First-principles data

DFT (r2SCAN) gives Pb3Zr2O7 (I4/mmm) (at 3 GPa) a volume change of -1.929 %. PBE+rVV10L predicts that a nanosheet of ordered MoS0.5Se1.5 (-1% uniaxial strain in its plane, at right angles to a shortest lattice vector) (remark: doubtful) has an electron affinity (EA) of 3.73 eV. PBE+U predicts that MgLa4V3O12 (P-1) has an E_form of -3.33 eV atom⁻¹. SevenNet-0 (machine-learned potential) gives Ba2ZrPbO6 (P4/mmm) a lowest zone-center optical phonon frequency (negative if imaginary) of -71.61 1/cm. PET-MAD-S 1.6 (machine-learned potential) predicts that SrCa2F6 (P-3m1) has a VRH shear modulus G of 39.05 GPa, a Hill Young's modulus EH of 100.8 GPa, an elastic stiffness coefficient c11 of 128.7 GPa, an elastic stiffness coefficient c12 of 54.35 GPa, an elastic stiffness coefficient c13 of 56.64 GPa and an elastic stiffness coefficient c33 of 131.0 GPa. DFT (PBE) gives Ge8SiC (Imm2) a lattice parameter along the a axis of 3.884 angstrom, a b of 3.888 angstrom, a lattice constant c of 27.66 angstrom, a mass density of 4.938 g/cm^3, a mean NN distance of 2.360 angstrom and a minimum first-shell distance around C of 2.205 angstrom. DFT (r2SCAN) predicts that TaMoN (I-4m2) has a mean atomic volume of 12.6 A^3/atom. When TaMoN (P4/nmm) is measured, the volume is 12.34 Å³/atom (diffraction). GFN1-xTB (tight binding) gives wurtzite GaP (-1% biaxial strain in the (10-10) plane) a lowest zone-center optical phonon frequency (negative if imaginary) of 70.11 1/cm. DFT (r2SCAN) predicts that Rb3MnF6 (P-1) has a magnetic moment per atom of 0.40 μB/atom. PET-OMat-S (machine-learned potential) predicts that Sn3SSeTe (C2) (C2 order with 57% unlike pairs) has a mean atomic volume of 28.8 A^3/atom. revPBE predicts that FeCoPtNi (Pmmm) (+3.6% shear strain between [001] and [010]) has a magnetic moment per atom of 1.44 μB/atom. When unstrained Fe0.25Co0.25Ni0.25Pt0.25 (alloy, Fm-3m) is measured, the saturation moment per atom is 1.456 μB (50 K, isothermal magnetization curve). DFT (PBEsol) predicts that In2ZnSnO4 (P-3m1) has an E_form of -1.09 eV atom⁻¹. DFT (PBEsol) predicts that ordered Sn0.125Si0.875C (Pm) has a hole eff. mass (directional harmonic avg.) of 0.646 mₑ. DFT (PBE) predicts that MnCoSb2As2 (Pm) (at 8 GPa) has a longest Mn–neighbour distance in the first coordination sphere of 2.556 angstrom and a volume change of -9.323 %. DFT (LDA) gives FePt2Ni9 (P4/mmm) (+3% biaxial strain in the (110) plane) a density of states within about 0.4 eV of the Fermi energy of 1.360 states/eV per atom, a spin polarisation in the vicinity of the Fermi level of -48.57 % and a largest local spin magnetic moment μ_spin of 2.775 μ_B. DFT (PBEsol) gives NiCu5Al2 (R-3m) a calculated Eg of 0.00 eV. rSCAN predicts that PbHgTe2 (R-3m) has a mean atomic volume of 31.6 A^3/atom. DFT (PBEsol) gives alpha-TiO (C2/m) a mean atomic volume of 10.4 A^3/atom. Experiment gives it a volume of 10.80 Å³/atom (diffraction). PET-MAD-S 1.6 (machine-learned potential) predicts that Ta3Ti2V2C7 (R-3m) (remark: without LO-TO splitting) has a highest optical phonon frequency at Γ of 693 1/cm. DFT (PBEsol) predicts that Cu2CoPtAl4 (Cmmm) (-2% biaxial strain in the (100) plane) has a mean atomic volume of 12.8 A^3/atom. DFT (PBE) gives HgRuP2 (R3m) (at 3 GPa) a mean atomic volume of 20.5 A^3/atom. DFT (PBE) gives MoSiC2 (P-4m2) an E_form of 0.40 eV atom⁻¹. PET-MAD-S 1.6+D3(BJ) (machine-learned potential) gives GaS (P63mc) a mean atomic volume of 21.4 A^3/atom. Experiment gives GaS (P63/mmc) a volume of 21.57 Å³/atom (diffraction). DFT (PBEsol) gives ZrWTe8 (P422) (+1% biaxial strain in the (110) plane) a calculated Eg of 0.00 eV.